Computed values

Formula  Symmetry  Case  Theory  Remark  Result  measured
monoclinic Ge<sub>2</sub>H<sub>6</sub>Zn  No. 14  -  rVV10  -  harmonic mean of the directional hole effective masses 1.012 mₑ  -
cubic Cs<sub>3</sub>F<sub>4</sub>Rb  No. 229  -  DFT (LDA)  doubtful  harmonic mean of the directional hole effective masses 1.780 mₑ  -
Ca2NiPtO6  P-3m1  -  mBEEF  doubtful  harmonic mean of the directional hole effective masses 1.835 mₑ  -
rhombohedral potassium hexafluoroantimonate  No. 148  -  BLYP+U  doubtful  harmonic mean of the directional hole effective masses 4.653 mₑ  -
AgBi3O6  P2/m  -  DFT-PBEsol  -  harmonic mean of the directional hole effective masses 2.600 mₑ  -
zinc-blende SiGe  F-43m  +1% uniaxial strain along [001]  DFT-PBEsol  -  harmonic mean of the directional hole effective masses 0.152 mₑ; total energy per atom referenced to zero strain 0.698 meV per atom; uniaxial stress (+ tensile, − compressive) 1.108 GPa  -
orthorhombic C<sub>5</sub>H<sub>3</sub>At<sub>2</sub>N  No. 42  -  BEEF-vdW  -  harmonic mean of the directional hole effective masses 1.400 mₑ  -
tetragonal digallium pentatelluride  No. 87  uniaxial ε_[100] = +3%, ε<sub>⊥</sub> = 0  DFT-PBEsol  doubtful  harmonic mean of the directional hole effective masses 0.398 mₑ  -
monoclinic N<sub>3</sub>NbSr<sub>2</sub>  No. 15  (001) biaxial strain, ε<sub>∥</sub> = +2%, ε<sub>⊥</sub> = 0  DFT (r2SCAN)  doubtful  harmonic mean of the directional hole effective masses 2.904 mₑ  -
wolframite-type MgMoO4  P2/c  -  AM05  -  harmonic mean of the directional hole effective masses 2.932 mₑ  -
trigonal actinium oxide  No. 164  -  DFT (r2SCAN)  doubtful  harmonic mean of the directional hole effective masses 1.427 mₑ  -
monoclinic AsITe  No. 11  ε<sub>biax</sub> = +2.4% in the (100) plane  PBEsol+D3(BJ)  -  harmonic mean of the directional hole effective masses 0.739 mₑ  -
PbHgZnSe3  P3m1  -  DFT-PBEsol  -  harmonic mean of the directional hole effective masses 0.549 mₑ  -
beta-CCuNS  No. 186  shear strain of +1.12% between the [0001] and [11-20] directions  PBEsol+D3(BJ)  -  harmonic mean of the directional hole effective masses 0.821 mₑ  -
trigonal As<sub>4</sub>Ba<sub>3</sub>Cu<sub>2</sub>Mg<sub>2</sub>  No. 164  -  DFT (r2SCAN)  -  harmonic mean of the directional hole effective masses 0.169 mₑ; Voigt–Reuss–Hill shear modulus 37.12 GPa; Young's modulus E in the Hill approximation 90.56 GPa; stiffness matrix element C11 106.2 GPa; stiffness matrix element C12 31.16 GPa  -
LiCu2InTiSe4  P-42m  -  TPSS  doubtful  harmonic mean of the directional hole effective masses 0.844 mₑ  -
orthorhombic red lead  No. 55  ε<sub>biax</sub> = -0.5% in the (001) plane  DFT-PBEsol  -  harmonic mean of the directional hole effective masses 0.413 mₑ; total energy per atom referenced to zero strain 0.224 meV per atom; mean in-plane stress σ<sub>∥</sub> (positive = tensile) -0.435 GPa  -
trigonal MgO<sub>2</sub>Zn  No. 156  uniaxial ε_[11-20] = +3%, ε<sub>⊥</sub> = 0  LDA+U  doubtful  harmonic mean of the directional hole effective masses 0.832 mₑ  -
BaGa4O7  Pmn21  +0.5% biaxial strain in the (001) plane  DFT-PBEsol  -  harmonic mean of the directional hole effective masses 1.528 mₑ; total energy per atom referenced to zero strain 0.052 meV per atom; mean in-plane stress σ<sub>∥</sub> (positive = tensile) 0.408 GPa  -
3R-molybdenum disulfide  No. 160  shear strain of +1.5% between the [1-100] and [0001] directions  non-SCC DFTB+LJ (tight binding)  -  harmonic mean of the directional hole effective masses 0.738 mₑ  unstrained MoS2 (2H, P63/mmc): hole mass = 0.8 m_e (in the basal plane, 20 K, ARPES)
MnZr3O8  R-3m  -  r²SCAN+rVV10  doubtful  harmonic mean of the directional hole effective masses 0.970 mₑ  -
Pb2SnS2Te  P-3m1  -  TPSS  doubtful: the gap is so narrow that the bands may be inverted  harmonic mean of the directional hole effective masses 0.096 mₑ  -
rhombohedral Al<sub>4</sub>AsGaP<sub>4</sub>  No. 160  shear strain of +1.2% between the [0001] and [11-20] directions  DFT-PBEsol  -  harmonic mean of the directional hole effective masses 0.329 mₑ; median of the optical transition energies 4.490 eV; total energy per atom referenced to zero strain 0.374 meV per atom; stress in shear 0.478 GPa  -
orthorhombic Ag<sub>4</sub>BrCl<sub>2</sub>I  No. 40  -  DFT-PBEsol  -  harmonic mean of the directional hole effective masses 0.523 mₑ; energy relative to the ordered I-4 structure 7.253 meV per atom  -
Ruddlesden-Popper strontium orthostannate  No. 139  6 GPa  MVS  -  harmonic mean of the directional hole effective masses 1.369 mₑ  -
rhombohedral BiRbSTe  No. 160  -  DFT (r2SCAN)  doubtful  harmonic mean of the directional hole effective masses 0.925 mₑ  -
ZnS  P3m1  -  SG4  -  harmonic mean of the directional hole effective masses 0.377 mₑ  ZnS (phase not stated): hole mass = 0.58 m_e
tetragonal cadmium metaborate  No. 87  uniaxial strain ∥ [001]: -2.4%  rev-vdW-DF2  -  harmonic mean of the directional hole effective masses 1.587 mₑ  -
trigonal Hf<sub>4</sub>SSe<sub>9</sub>Ti  No. 156  -  r²SCAN+D3(BJ)-ATM  -  harmonic mean of the directional hole effective masses 0.278 mₑ  -
Ga2BNP2  Cm  -  MS0  -  harmonic mean of the directional hole effective masses 0.304 mₑ  -
NaSrPbNbO6  F-43m  -  hybrid DFT (HSE06)  doubtful  harmonic mean of the directional hole effective masses 1.409 mₑ  -
beta-Li3TaO4  C2/c  at 10 GPa  DFT-PBEsol  doubtful  harmonic mean of the directional hole effective masses 1.679 mₑ  -